First-principles data

Measurements on unstrained Si (4-layer polytype, P63/mmc) find a highest zone-centre phonon of 516 cm⁻¹ (powder, Raman at room temperature).
Q: What does MACE-MPA-0 (machine-learned potential) give for 2H-elemental silicon (-0.75% biaxial strain in the (0001) plane) (remark: without LO-TO splitting)?
A: The highest zone-center phonon is 429 cm⁻¹.

In the lab, unstrained PbSe (Fm-3m) shows a zone-centre TO phonon of 5.4 meV (far-infrared reflection).
Q: What does DFT-PBE give for B1 lead monoselenide (-1.6% biaxial strain in the (001) plane) (remark: without LO-TO splitting)?
A: The highest zone-center phonon is 58 cm⁻¹.

Task: estimate the MACE-MPA-0 (machine-learned potential) result for NbSi5C6 (P3m1, #156) (remark: without LO-TO splitting).
Answer: highest zone-center phonon 854 cm⁻¹

Task: estimate the DFT-PBE result for rock-salt HfN (Fm-3m) (remark: without LO-TO splitting).
Answer: highest zone-center phonon 487 cm⁻¹

Q: What does DFT (LDA) give for TiCu (P4/nmm, #129) (-1.5% biaxial strain in the (001) plane) (remark: without LO-TO splitting)?
A: The highest zone-center phonon is 318 cm⁻¹.

Task: estimate the PET-MAD-S 1.6 (machine-learned potential) result for ZnHfP2 (R3m, #160) (at 2 GPa) (remark: without LO-TO splitting).
Answer: highest zone-center phonon 373 cm⁻¹

In the lab, unstrained TiO2 (rutile, P42/mnm) shows a highest zone-centre phonon of 826 cm⁻¹ (single crystal, B2g mode).
Q: What does rigid-ion Morse (force field) give for brookite titanium(IV) oxide (+1.5% biaxial strain in the (100) plane) (remark: without LO-TO splitting)?
A: The highest zone-center phonon is 841 cm⁻¹.

In experiments on unstrained MoP (P-6m2), the highest zone-centre phonon is 409 cm⁻¹ (single crystal, Raman at room temperature).
Task: estimate the PET-MAD-S 1.6 (machine-learned potential) result for molybdenum monophosphide (MoP) (P-6m2, #187) (-2.4% biaxial strain in the (0001) plane, other dimensions held) (remark: without LO-TO splitting).
Answer: highest zone-center phonon 386 cm⁻¹

Q: What does DFT (r2SCAN) give for In2SiF6 (Fm-3m, #225) (remark: without LO-TO splitting)?
A: The highest zone-center phonon is 711 cm⁻¹.

Experimentally, HfSiO4 (I41/amd) has a highest zone-centre phonon of 1018 cm⁻¹ (Raman spectroscopy).
Task: estimate the DFT (r2SCAN) result for hafnium(IV) silicate (HfSiO4) (P-6m2, #187) (remark: without LO-TO splitting).
Answer: highest zone-center phonon 1197 cm⁻¹

Task: estimate the PET-OMAD-S (machine-learned potential) result for SnGeS2 (P4/mmm, #123) (remark: without LO-TO splitting).
Answer: highest zone-center phonon 164 cm⁻¹

Task: estimate the PET-OMat-S (machine-learned potential) result for a sheet of Cu2WS4 (+4% biaxial strain in its plane) (remark: without LO-TO splitting).
Answer: highest zone-center phonon 440 cm⁻¹